DFT results

According to r2SCAN+rVV10, orthorhombic Sc2SnSe4 (Pnma, #62) has a shear modulus of 30 GPa and a Young's modulus of 75 GPa.
According to r2SCAN+U, nickel orthosilicate spinel has a formation energy of -2.05 eV per atom. When it is measured, the formation enthalpy is -1390 kJ/mol (powder, 298.15 K).
At the DFT-HSE06 level, orthorhombic BaCu2O4 (Fmmm, #69) shows a net magnetic moment of 0.00 μB per atom.
At the r2SCAN+DMFT at 600 K with a fixed double counting level, cubic Co2AlSi (Fm-3m, #225) (double counting: fixed, kelvin: 600, wavelength: 250) shows a paramagnet's gap in DMFT's optics of 0.0 eV, a reflectance at 250 nm by DMFT of 38 % and a daylight transmittance of a metal's 10 nm film by DMFT of 36 %.
According to DFT-HSE06, TlRuI3 (Pnma) has a computed least direct gap of 2.17 eV.
At the DFT-r2SCAN level, orthorhombic RbKPdP2 (Cmcm, #63) shows an electron-phonon coupling λ with 0.1 holes per atom in r2SCAN of 0.90, a logarithmic mean energy of the phonons that couple with 0.1 holes per atom in r2SCAN of 9.0 meV, a superconducting temperature by anisotropic theory with 0.1 holes per atom in r2SCAN of 6.2 K and a superconducting temperature with 0.1 holes per atom in r2SCAN of 6.0 K.
According to optB86b-vdW, orthorhombic YSbTe4 (Pccm, #49) has a formation energy of -0.64 eV per atom.
According to Boltzmann equation in PET-MAD, on a structure that the potential relaxed and DFT didn't, rhombohedral MgPtO3 (R3c, #161) (temperature: 300) has a mean lattice thermal conductivity at 300 K by the Boltzmann equation in a learned potential of 40.01 W/(m K), a lattice thermal conductivity in its best direction at 300 K by the Boltzmann equation in a learned potential of 45.05 W/(m K), a lattice thermal conductivity in its worst direction at 300 K by the Boltzmann equation in a learned potential of 37.49 W/(m K), a ratio of the best direction's lattice thermal conductivity to the worst's at 300 K by the Boltzmann equation in a learned potential of 1.20, a mean lattice thermal conductivity with one isotope of each element at 300 K by the Boltzmann equation in a learned potential of 40.65 W/(m K) and a mean width of the phonons, as a share of their frequency, at 300 K by the Boltzmann equation in a learned potential of 0.60 %.
According to Boltzmann equation in PET-MAD, on a structure that the potential relaxed and DFT didn't, hexagonal Hf2ZrO3 (P-62m, #189) (temperature: 300) (remark: without scattering by electrons) has a lattice thermal conductivity along b at 300 K by the Boltzmann equation in a learned potential of 28.16 W/(m K) and a lattice thermal conductivity along c at 300 K by the Boltzmann equation in a learned potential of 25.35 W/(m K).
At the DFT-r2SCAN level, rhombohedral La16Al15SbO48 (R3, #146) shows a net magnetic moment of 0.00 μB per atom.
At the r2SCAN+D4 level, a (102)-oriented surface of triclinic (BF3)(SOF2)(CF4)2 (P1, #1) shows a surface energy of 0.07 J/m².
At the r2SCAN+U level, tetragonal Cu2BeO4 (I41/amd, #141) shows a shear modulus of 68 GPa and a Young's modulus of 173 GPa.